Simulation summary

formula  space group  case  functional  remark  formation energy [eV per atom]  experiment
RuRh2Pd  P4/mmm  -  optB88-vdW  doubtful: it includes the strain energy of another functional's geometry  0.03  -
InS  I4/mcm  -  HSE06 hybrid DFT  -  -0.51  InS (Pnnm): formation enthalpy -32 kcal/mol (298 K)
CsHgBrI2  P21/m  -  r2SCAN+D4  doubtful: it includes the strain energy of another functional's geometry  -1.20  -
Mg5TiIr6  Immm  -  r2SCAN meta-GGA  -  -0.52  -
Cu2Al2STe3  C2  -  rSCAN  doubtful: it includes the strain energy of another functional's geometry  -0.54  -
Ca2Ag3Au5P4  Pm  -  HSE06 hybrid DFT  doubtful: it includes the strain energy of another functional's geometry  -0.33  -
RaPbTeO6  P312  -  HSE06 hybrid DFT  -  -1.45  -
Y3ScO6  R-3  -  DFT (PBEsol)  -  -3.70  -
MoPt2Si2Ge  Pmc21  -  DFT (PBEsol)  -  -0.61  -
ScCoBN  P4/nmm  -  HSE06 hybrid DFT  doubtful: it includes the strain energy of another functional's geometry  -1.01  -
Sr8SnPbO12  R-3  -  MACE-MPA-0 (machine-learned potential)  -  -2.52  -
MgCuAgGeO4  I-4  -  rSCAN  doubtful: it includes the strain energy of another functional's geometry  -1.51  -
Ag8Al  I4/mmm  -  r2SCAN+SOC  doubtful: it includes the strain energy of another functional's geometry  -0.02  -
YBiO3  R-3  -  HSE06 hybrid DFT  -  -2.42  -
MgIn2  P-62m  -  OFR2  doubtful: it includes the strain energy of another functional's geometry  -0.03  -
ordered Ga0.8Al0.1In0.1As0.2P0.8  C2  -  r2SCAN meta-GGA  -  -0.50  -
NbVS4  C2/m  -  HSE06+D3(BJ)  doubtful: it includes the strain energy of another functional's geometry  -1.20  -
monoclinic Y2O3  C2/m  -  TM  doubtful: it includes the strain energy of another functional's geometry  -3.67  Y2O3 (cubic, Ia-3): formation enthalpy -1905 kJ/mol (thermochemical tables)
SbAsSSe2  Cm  -  r2SCAN+D4  -  -0.21  -
BaAu2  I41/amd  -  r2SCAN+SOC  doubtful: it includes the strain energy of another functional's geometry  -0.79  -
ScSiSe3  R-3  isolated sheet, 1 ML  MACE-MPA-0+D3(BJ) (machine-learned potential)  -  -1.03  -
Nb4Ru4CN3  I4mm  -  PET-OMat-S (machine-learned potential)  -  -0.48  -
Ti2NbAl5  I4/mmm  -  DFT (PBEsol)  -  -0.40  -
ordered Na0.5Li0.5CaInF6  P3  -  SevenNet-l3i5 (machine-learned potential)  -  -3.06  -